DFT results

Hf3Sn3N8 (space group R-3m), on the lattice of Hf3Ge3N8 by PBEsol → hole mass (harmonic mean over directions) 0.472 m_e
Sr2HfTiO6 (space group C2/m) by vdW-DF-C09 (remark: doubtful) → hole mass (harmonic mean over directions) 1.767 m_e
C₂Si₃ (space group Imm2, No. 44) by MACE-MPA-0 (machine-learned potential) → volume 12.2 Å³ per atom
AsGa₄P₃ (space group P-4m2, No. 115) by LDA → lowest optical phonon at the zone centre (negative if imaginary) 73.65 cm⁻¹
Sn3Ge3N8 (space group P-6) by PBEsol → volume 14.2 Å³ per atom
PbSnO₃ (lead metastannate) (space group Cmcm, No. 63) by PBE+D3(BJ) → volume 14.2 Å³ per atom; vs expt.: PbSnO3 (Fd-3m): volume 15.39 Å³/atom (diffraction)
corundum-type rhodium sesquioxide, (10-10) biaxial strain, ε = +1.5% by HSE06@PBE → calculated smallest direct gap 2.073 eV; vs expt.: unstrained Rh2O3 (III, Pbca): band gap 1.2 eV
MnFeGaAs (space group P21), +0.75% biaxial strain in the (010) plane by PET-OMat-S (machine-learned potential) → volume 13.5 Å³ per atom
LaMn₂O₈Sr₃ (space group Amm2, No. 38) by PBE+U → lattice constant a 5.544 Å, lattice constant b 5.542 Å, lattice constant c 12.44 Å
BiLiO₆Ti₂ (space group R3, No. 146), (0001) biaxial strain, ε = +2% by HSE06 → calculated smallest direct gap 4.150 eV
ZnAl2SnO6 (space group P-3m1), -1% biaxial strain in the (0001) plane by PBE+D3(BJ) → lattice constant a 3.082 Å, lattice constant c 13.71 Å, density 4.918 g/cm³, mean distance to the nearest neighbour 1.891 Å, shortest distance from Zn to its first shell of neighbours 2.112 Å, longest distance from Zn to its first shell of neighbours 2.112 Å
GeN₈Si₅ (space group R-3m, No. 166), at a pressure of 12 GPa by PBEsol → electron effective mass 0.33 electron masses
MnNPV (space group Cc, No. 9), (001) biaxial strain, ε = +1.6% by r²SCAN (remark: doubtful: the average over energy may be far from the value at the Fermi level itself, and can even change the other way) → density of states within about 0.4 eV of the Fermi level 0.739 states/eV per atom
BaSrTi2O6 (space group P4mm), +1.6% uniaxial strain along [110] by PET-MAD-S 1.6+D3(BJ) (machine-learned potential) → volume 12.4 Å³ per atom
TiCoAl2 (space group Fm-3m) by r²SCAN → volume 13.7 Å³ per atom
Ba2HfCrO6 (space group P4/mmm) by PBE → density 7.303 g/cm³, mean distance to the nearest neighbour 2.165 Å, lattice constant a 4.110 Å, lattice constant c 8.092 Å, mean distance from the Cr site to its 6 nearest neighbours 2.009 Å
CoCu₂Pt (space group P2/m, No. 10), in the CoPtNi₂ lattice by PBE → density of states within about 0.2 eV of the Fermi level 0.960 states/eV per atom, mean Fermi velocity 2.886 10⁵ m/s, spin polarisation near the Fermi level -56.49 %, largest spin moment on one atom 1.583 μB, Drude plasma energy (mean over directions) 5.614 eV, resistivity times mean free path, ρλ (mean over directions) 8.077 10⁻¹⁶ Ω m²
Al₃Ga₃O₁₂W (space group R3, No. 146) by LDA → hole mass (harmonic mean over directions) 2.134 m_e
MgO₂Zn (space group R-3m, No. 166), (0001) biaxial strain, ε = +1% by PET-OMat-S (machine-learned potential) → volume 10.1 Å³ per atom
C₄CrHfNb₂ (space group R3m, No. 160) by PET-OMat-S (machine-learned potential) → shear modulus (Hill average) 153.6 GPa, Young's modulus (Hill average) 382.1 GPa, elastic constant C11 450.8 GPa, elastic constant C12 147.9 GPa, elastic constant C13 159.7 GPa, elastic constant C33 401.9 GPa
Ga2AlN3 (space group P3m1), +4.5% shear strain between [1-100] and [0001] by PBE0@PBE → calculated band gap 3.98 eV; vs expt.: Ga2AlN3 (alloy, P63mc): band gap 4.09 eV (film, photoluminescence peak)
BaCaCd2O4 (space group P4/mmm) by SevenNet-0 (machine-learned potential) → lowest optical phonon at the zone centre (negative if imaginary) -143.7 cm⁻¹
MnNa₂SnTe₄ (space group Cm, No. 8) by PBE → shortest distance from Te to its first shell of neighbours 2.790 Å, longest distance from Te to its first shell of neighbours 3.390 Å
CdHgSSe (space group R3m, No. 160), +2.4% uniaxial strain parallel to [0001] by LAK → calculated smallest direct gap 0.312 eV